DFT results

| compound | symmetry | system | theory | remark | result | measured |
|---|---|---|---|---|---|---|
| RhGeO4 | Cmmm | +2% axial strain in the [010] direction | vdW-DF3-opt1 | - | volume 10 Å³ per atom | - |
| vanadium digermanide | I4/mmm | - | PET-OMAD-S (machine-learned potential) | - | bulk modulus 139 GPa | - |
| LaBa2AsO6 | C2/m | - | SG4 | - | mean electronic relative permittivity 4.562; long-wavelength refractive index (mean over directions) 2.136 | - |
| CuAu-type copper indium sulfide | - | -1.5% isotropic strain within the (110) plane | DFT-PBEsol | without LO-TO splitting | highest zone-center phonon 308 cm⁻¹ | unstrained CuInS2 (I-42d): highest zone-centre phonon 328 cm⁻¹ (infrared spectroscopy) |
| Mg4CdS2Se3 | R3m | - | DFT (r2SCAN) | - | lowest optical phonon at the zone centre (negative if imaginary) 33.76 cm⁻¹ | - |
| L12 SnNi3 | Pm-3m | -1.5% isotropic strain within the (001) plane | HSE12 | - | volume 12 Å³ per atom | unstrained SnNi3 (Pm-3m): volume 13.03 Å³/atom (diffraction) |
| rock salt cesium bromide | Fm-3m | - | DFT-PBEsol | - | volume 47 Å³ per atom | - |
| Ir3CoTa2 | R-3m | - | SevenNet-0 (machine-learned potential) | - | shear modulus (Hill average) 60.83 GPa; Young's modulus (Hill average) 170.2 GPa; elastic constant C11 365.5 GPa; elastic constant C12 241.2 GPa; elastic constant C13 228.8 GPa; elastic constant C33 414.2 GPa | - |